First-principles data

* CrVO4-type PVO4 (Cmcm): r2SCAN+D3(BJ)-ATM (remark: not the ground state) largest local magnetic moment (spin contribution) 1.644 μ_B; vs observed: ordered moment = 0.8 μB (for V, 2 K, neutron powder diffraction)
* TiVCrMn(110) slab (P4mm), 8.2 Å thick: HSE06 computed band gap 0.00 eV
* LiSrP (P6_3/mmc), V(Sr)^{0}, relative to the pure elements, supercell of 24 atoms: HSE06 (remark: doubtful: it includes the strain energy of another functional's geometry) defect formation energy 5.01 eV
* Cu2CoBr4(101) slab (I-42m), 14.8 Å thick: HSE06 mean nearest-neighbor separation 2.416 angstrom, distance between the top and bottom atomic planes of the slab 14.12 angstrom, shortest nearest-neighbor distance 2.356 angstrom
* Ag2Zn8Ga (C2/m), (100) surface, 6.7 Å film: N12 (remark: doubtful: it includes the strain energy of another functional's geometry) surface formation energy 1.08 J/m²
* Pd6AuZn2, (010) surface slab, ~11 Å thick ({001} of the parent tetragonal lattice): HISS computed band gap 0.00 eV
* AuIn (P6_3/mmc): PBEsol DOS near EF (about ±0.2 eV) 0.458 states/eV per atom, average vF 9.666 10⁵ m/s
* CSi7 (C2/m): SCAN computed band gap 0.00 eV
* La3PSe2(010) slab (C2/m), 6.4 Å thick: r2SCAN+SOC DOS near EF (about ±0.2 eV) 0.387 states/eV per atom
* Zr2NiSi2 (C2/m): PBEsol computed band gap 0.00 eV
* CaTi2N3(010) slab (Immm), 10.3 Å thick: MS-B86bl DOS near EF (about ±0.2 eV) 0.349 states/eV per atom
* WTi2VC4 (P-1), Zr(W), sublattice concentration 1/4: PBEsol substitution energy -0.80 eV